LiMgVO4 [Cmcm]
functional: PBE0
computed energy band gap: 6.01 eV
experiment: band gap 3.43 eV (powder, UV-Vis diffuse reflectance)

chalcopyrite ZnSnP2 [I-42d]
functional: PBEsol
computed energy band gap: 0.80 eV
experiment: band gap 1.67 eV (295 K, band-to-band photoluminescence)

Ba6SbB3S12 [P2_1/c, no. 14]
functional: PBE0
computed energy band gap: 4.11 eV

silver aluminum telluride [I-42d, no. 122], r2SCAN+rVV10 optimized structure
functional: evGW0
computed energy band gap: 2.44 eV
experiment: band gap 2.35 eV

Cd4P2I3 [Pbca, no. 61]
functional: r2SCAN
computed energy band gap: 1.94 eV

γ-lithium aluminate
functional: BLYP
computed energy band gap: 4.76 eV

rock-salt KBr [Fm-3m]
functional: rVV10
computed energy band gap: 4.05 eV
experiment: band gap 7.4 eV (rock salt, mostly low-temperature values)

Cs2AgF4 [Cmce], on the r2SCAN structure
functional: HISS
computed energy band gap: 3.61 eV
experiment: Cs2AgF4 (phase not stated): optical gap 2.2 eV (optical absorption)

rubidium hexafluorozirconate [P-3m1, no. 164]
functional: HSE06
computed energy band gap: 9.21 eV

Th3P4-type Nd3Te4, r2SCAN+rVV10 optimized structure
functional: mBJ
remark: 4f levels left out
computed energy band gap: 0.00 eV

zinc phosphorus trisulfide [C2/m, no. 12], r2SCAN+rVV10 optimized structure
functional: HSE06 with spin-orbit coupling
computed energy band gap: 3.18 eV
experiment: optical gap 3.4 eV

Na2In2GeSe6 [Cc, no. 9], r2SCAN+rVV10 optimized structure
functional: G₀W₀@r2SCAN
computed energy band gap: 3.00 eV
experiment: band gap 2.47 eV (powder, UV-vis-NIR diffuse reflectance)

B20 MnSi [P213], on the r2SCAN structure
functional: HSE06
computed energy band gap: 0.00 eV
experiment: band gap 0 eV (a metal, no gap)

rock-salt lanthanum phosphide, at the r2SCAN geometry
functional: r2SCANh
computed energy band gap: 0.40 eV

zinc-blende beryllium selenide, at the r2SCAN geometry
functional: QSGW
computed energy band gap: 4.72 eV
experiment: band gap 4.0 eV

K2ZnSn2Se6 [P4/ncc, no. 130], r2SCAN+rVV10 optimized structure
functional: LC-ωPBE
computed energy band gap: 7.26 eV
experiment: K2ZnSn2Se6 (tetragonal): band gap 1.71 eV